cadmoselite (cadmium selenide), (10-10) plane strained biaxially by +2%, remaining dimensions unchanged / r2SCAN (remark: without LO-TO splitting) / highest zone-center phonon frequency 171 cm⁻¹
YPb2SbO6 in C2/m, +1.5% shear strain between [001] and [010] / MACE-MPA-0 (machine-learned potential) (remark: without LO-TO splitting) / highest zone-center phonon frequency 677 cm⁻¹
tetragonal Li<sub>3</sub>AgI<sub>4</sub> in I-42m / PBEsol (remark: without LO-TO splitting) / highest zone-center phonon frequency 314 cm⁻¹
cubic SrAu<sub>4</sub>In in F-43m / PET-OMat-S (machine-learned potential) (remark: without LO-TO splitting) / highest zone-center phonon frequency 173 cm⁻¹
BaIr2BAs in I4mm / PBEsol (remark: without LO-TO splitting) / highest zone-center phonon frequency 492 cm⁻¹
orthorhombic Cu<sub>2</sub>CdSiSe<sub>4</sub> in Pmn2<sub>1</sub>, ε_[010] = +2%, uniaxial / PBEsol (remark: without LO-TO splitting) / highest zone-center phonon frequency 402 cm⁻¹
rhombohedral ZrMo<sub>4</sub>VN<sub>6</sub> in R3 / PBEsol (remark: without LO-TO splitting) / highest zone-center phonon frequency 671 cm⁻¹
rhombohedral Be<sub>2</sub>Cd<sub>2</sub>HgTe<sub>5</sub> in R3m / r2SCAN (remark: without LO-TO splitting) / highest zone-center phonon frequency 480 cm⁻¹
trigonal YScCu<sub>2</sub>Ge<sub>2</sub> in P3m1 / SevenNet-l3i5 (machine-learned potential) (remark: without LO-TO splitting) / highest zone-center phonon frequency 208 cm⁻¹
monteponite (cadmium oxide), biaxial ε<sub>∥</sub> = -0.75%, (110) plane / PBEsol (remark: without LO-TO splitting) / highest zone-center phonon frequency 274 cm⁻¹ [experiment: unstrained CdO (rocksalt, Fm-3m): highest zone-centre phonon 262 cm⁻¹ (infrared measurements)]
Zr2As in I4/mmm, at 4 GPa / r2SCAN (remark: without LO-TO splitting) / highest zone-center phonon frequency 284 cm⁻¹
MgZnO2 in P4/nmm, +1.5% uniaxial strain along [100] / PBEsol (remark: without LO-TO splitting) / highest zone-center phonon frequency 570 cm⁻¹